In₄GaN₅ (R3m, no. 160), neutral nitrogen vacancy defect (site 3 of 5), 30-atom host supercell by HSE06 (remark: doubtful: the k-mesh, or the interpolation on it, may be too coarse) => calculated widest gap near the Fermi level 1.020 eV, net spin moment of the cell 0.500 μB [experimental value: Ga0.2In0.8N (alloy, P63mc): band gap = 0.98 eV (film, 10 K, photoluminescence)]
karrooite (MgTi2O5) (Cmcm), Ta substituting for Mg, 1 in 6 by MS-B86bl (remark: doubtful) => net spin moment of the cell 0.999 μB
BaMgLaRuO₆ (I4̄, no. 82), cesium dopant on a barium site, 1 out of 4 by PBEsol+DMFT (remark: not the ground state) => largest lasting moment of a d shell in the paramagnet 2.112 μB, largest instantaneous moment of a d shell 2.502 μB
Ca₂MgZnBi₄ (C2, no. 5), gold dopant on a zinc site, 1 out of 4 by PBEsol => density of states within about 0.4 eV of the Fermi level 0.258 states/eV per atom
α-Sr2VO4 (I4/mmm), (001) surface, 6.3 Å film by r2SCAN => calculated band gap 0.00 eV [experimental value: Sr2VO4 (I4/mmm): band gap = 0.2 eV (film, optical conductivity)]
Ga₃AsSb₂ (Pmm2, no. 25), neutral antimony vacancy defect (site 2 of 3), 24-atom host supercell by r2SCAN => mean outward shift of the defect site's first shell of neighbours -0.272 Å, largest shift of a host atom 0.638 Å
UNi₄Zn (F4̄3m, no. 216), neutral nickel vacancy defect, 24-atom host supercell by PBEsol => density of states within about 0.4 eV of the Fermi level 1.276 states/eV per atom
La₈P₄SeS₂ (C2/m, no. 12) by PET-OMat-S (machine-learned potential) => volume 28.6 Å³ per atom
Sb₂Se₂Te (R3̄m, no. 166), palladium dopant on an antimony site, 1 out of 14 by HSE06 (remark: doubtful: it includes the strain energy of another functional's geometry) => substitution energy 0.42 eV
Pt₂S₃Se (P2₁/m, no. 11), isolated sheet, 1-layer-thick film by HSE06+D3 => cleavage energy 0.32 J/m²
Ti₄TaRu₃Al₂ (P4mm, no. 99), (110)-oriented surface, 4.3-Å-thick slab by r2SCAN => mean distance to the nearest neighbour 2.510 Å, distance between the film's outermost nuclei 3.191 Å, shortest distance between two atoms 2.425 Å
RuCo₆ (R3̄, no. 148), (101̄1)-oriented surface, 12.4-Å-thick slab by PBEsol => density of states within about 0.2 eV of the Fermi level 1.530 states/eV per atom, spin polarisation near the Fermi level -28.39 %, largest spin moment on one atom 1.907 μB